With DFT (PBE), we obtain for EuPb2Rb6Te6 (R-3, no. 148) a formation energy of -0.93 eV per atom.
With DFT (r2SCAN), we obtain for MgMnO6V2 (P1, no. 1) a net magnetic moment of 0.70 μB per atom.
With DFT (r2SCAN), we obtain for FeMgSnZr (F-43m, no. 216) a calculated band gap of 0.00 eV.
Calculations on Hf2TeO6 (P21) with DD-r²SCANH with spin-orbit coupling yield a calculated band gap of 5.59 eV.
Calculations on Dy2O5V (P2_1/c, no. 14) with r²SCAN+U (remark: 4f moments left out) yield a largest atomic moment of 0.71 μB, a magnetisation of 0.00 T and a lead of parallel spins over the best other order of -2 meV per magnetic atom.
With r²SCAN+rVV10, we obtain for Sr2Ni5O12 (P-1) (no spin) a formation energy of -1.45 eV per atom.
Calculations on Cu2ZnI4 (P-42m) with r²SCAN+rVV10 yield a formation energy of -0.39 eV per atom.
When LiNiO2 (R-3m) is measured, the formation enthalpy is -593.2 kJ/mol (powder, 298 K, high-temperature oxide melt drop solution calorimetry). With DFT (r2SCAN), we obtain for lithium nickel oxide (C2/m, no. 12) a formation energy of -1.54 eV per atom.
With DFT (PBE), we obtain for Ta2Ni2BP (Pmn21) (no spin) a formation energy of -0.69 eV per atom.
With DFT (r2SCAN), we obtain for Al8CeFe4 (I4/mmm, no. 139) a net magnetic moment of 0.02 μB per atom.
Calculations on Rh4Sb13Y9Zr4 (Imm2, no. 44) with DFT (PBEsol) yield a density of 6.87 g/cm³ and a states at Fermi level of 0.12 per eV per atom.
Calculations on EuB6 (Pm-3m) with DFT (r2SCAN) yield a formation energy of -0.55 eV per atom.
Calculations on Na2O9Os2 (R-3, no. 148) with DFT (r2SCAN) yield a density of 4.89 g/cm³ and a cohesive energy of 4.55 eV/atom.
Calculations on Ti3TaC3Cl2 (P3m1) with r²SCAN+rVV10 yield a formation energy of -1.30 eV per atom.
With hybrid DFT (HSE06), we obtain for Ba2SrI6 (P-62m) a calculated least direct gap of 3.65 eV.
Calculations on IrPTe (P2_13, no. 198) with DFT (r2SCAN) yield an energy given off on taking up O2 of 5.01 eV per molecule and a mass that the first step takes up as O2 of 8.6 %.
In experiments on Ba2MnMoO6 (Fm-3m), the volume is 13.62 Å³/atom (diffraction). With hybrid DFT (HSE06), we obtain for double perovskite Ba2MnMoO6 a volume of 13.7 Å³ per atom.
As measured, SbPO4 (P21/m) has a density of 4.45 g/cm³ (X-ray density). With DFT (r2SCAN), we obtain for antimony phosphate (P2_1/m, no. 11) a density of 4.29 g/cm³, an energy above competing phases of -71 meV/atom and a cohesive energy of 4.91 eV/atom.
Calculations on BrFe2O (P4/mmm, no. 123) (transition: Néel) with PBE force theorem, mean field yield a mean-field Néel temperature by the force theorem of 766 K.
Calculations on Mn2FeBe3 (R-3m) with DFT (r2SCAN) yield a density of 5.30 g/cm³, an energy above competing phases of 52 meV/atom, a cohesive energy of 3.88 eV/atom and a states at Fermi level of 0.42 per eV per atom.
With r²SCAN+U+rVV10, we obtain for Br2Cl4Cs2Mo (I4/mmm, no. 139) a net magnetic moment of 0.00 μB per atom.
Calculations on AgCsFeTe2 (I-4m2, no. 119) with r²SCAN+rVV10 yield a calculated least direct gap of 0.52 eV.
Calculations on Na3Ni10O20 (Pmma, no. 51) with r²SCAN+rVV10 yield a bulk modulus of 75 GPa.
With DFT (r2SCAN), we obtain for CrCuF7Sr (C2/c, no. 15) a volume of 14.0 Å³ per atom.